First-principles data

formula & symmetry & system & functional & remark & computed E$_{gap}$ [eV] & measured \\
\hline
La$_{4}$InSbS$_{9}$ & P4$_{1}$2$_{1}$2 & based on the r2SCAN crystal structure & PBE0 & - & 3.90 & optical gap 2.07 eV \\
rutile SnO2 & P42/mnm & - & r2SCAN, corrected for spin-orbit coupling & - & 1.77 & band gap 3.6 eV (n-type) \\
NaAlGe & P4/nmm & - & r2SCAN+D3 & - & 0.00 & - \\
monoclinic KLuW$_{2}$O$_{8}$ & - & - & r2SCAN0 & - & 6.26 & - \\
CsSc(SeO$_{3}$)$_{2}$ & Pnma & - & BEEF-vdW & - & 4.19 & optical gap 5.2 eV (298 K, UV-vis diffuse reflectance) \\
magnesite (MgCO3) & R-3c & - & vdW-DF2 & - & 4.97 & - \\
CdCl2-type FeCl$_{2}$ & - & - & HSE06+D3 & D3 may have made this false & 3.49 & - \\
tolbachite (CuCl2) & C2/m & - & HSEsol & - & 2.86 & - \\
zinc-blende ZnTe & - & after r2SCAN+rVV10 structural relaxation & G0W0 from PBE & - & 2.34 & band gap 2.25 eV (sphalerite, at Γ) \\
half-Heusler TiNiSn & - & - & r2SCAN0 & - & 1.33 & - \\
Ag$_{5}$IO$_{6}$ & R$\bar{3}$c & based on the r2SCAN crystal structure & G0W0 from HSE06 & - & 1.61 & band gap 1.4 eV (optical) \\
wolframite-type NiWO$_{4}$ & - & cell and ions relaxed in r2SCAN+U & HISS & - & 4.81 & band gap 2.97 eV (wolframite) \\
cubic Tl$_{2}$Cd$_{2}$(SO$_{4}$)$_{3}$ & - & - & B3LYP & - & 6.14 & - \\
wolframite InTaO4 & P2/c & on the r2SCAN structure & DFT-HSE06 & - & 5.32 & - \\
layered LiCoO₂ & - & - & DFT-HSE06 & - & 4.28 & - \\
hexagonal YAlO3 & P63/mmc & on the r2SCAN structure & an optimally tuned hybrid with spin-orbit coupling & - & 6.51 & - \\
LBO (LiB$_{3}$O$_{5}$) & Pna2$_{1}$ & based on the r2SCAN crystal structure & r2SCAN0 & - & 9.47 & band gap 7.78 eV (298 K, direct) \\
Cu$_{3}$PS$_{4}$ & Pmn2$_{1}$ & based on the r2SCAN crystal structure & r2SCAN's gap plus its shift to 300 K, by r2SCAN's harmonic phonons, and in part a learned potential's expansion of a structure that it relaxed and DFT didn't & - & 1.18 & - \\
chalcopyrite CuInTe$_{2}$ & - & after r2SCAN+rVV10 structural relaxation & r2SCANh & - & 1.01 & band gap 1.06 eV \\
demicheleite-(Br) (BiSBr) & - & after r2SCAN+rVV10 structural relaxation & B3LYP & it relaxed far from the starting structure & 3.09 & band gap 1.95 eV (experimental value quoted from Springer Materials) \\
spinel CdIn$_{2}$O$_{4}$ & - & based on the r2SCAN crystal structure & HISS & - & 3.46 & - \\
Ba3Ho2P4S16 & Pbcn & - & r2SCANh & 4f levels left out & 3.40 & - \\
rock-salt RbI & Fm-3m & - & DFT-PBE & - & 3.77 & band gap 6.15 eV (NaCl structure) \\
BaZnOS & Cmcm & based on the r2SCAN crystal structure & PBE0 & - & 4.12 & optical gap 3.9 eV (give or take 0.3, at an unstated temperature, by diffuse-reflectance spectroscopy) \\
K$_{2}$CuIn$_{3}$Se$_{6}$ & C2/c & - & r2SCAN0 & - & 2.90 & - \\
Cs$_{2}$AgBiCl$_{6}$ double perovskite & - & - & DFT-PBEsol & - & 1.59 & optical gap 2.61 eV (UV-vis absorption) \\
Zn$_{2}$MoO$_{4}$(TeO$_{3}$) & P2$_{1}$ & based on the r2SCAN crystal structure & G0W0 from r2SCAN & - & 5.75 & - \\
Cs2ZnGe3S8 & P21/c & - & LAK & it relaxed far from the starting structure & 2.69 & Cs2ZnGe3S8 (phase not stated): band gap 3.32 eV \\
rock-salt NaBr & Fm$\bar{3}$m & - & PBE+D3 & - & 4.27 & band gap 7.5 eV (NaCl structure) \\
demicheleite-(I) (BiSI) & Pnma & after r2SCAN+rVV10 structural relaxation & PBE0 & it relaxed far from the starting structure & 3.11 & band gap 1.59 eV \\
Na2Ti3O7 & P21/m & - & DFT-r2SCAN & - & 3.57 & optical gap 3.7 eV (pristine, undoped, UV-vis diffuse reflectance) \\
scheelite-type NaIO$_{4}$ & - & - & PBE0 & - & 4.85 & - \\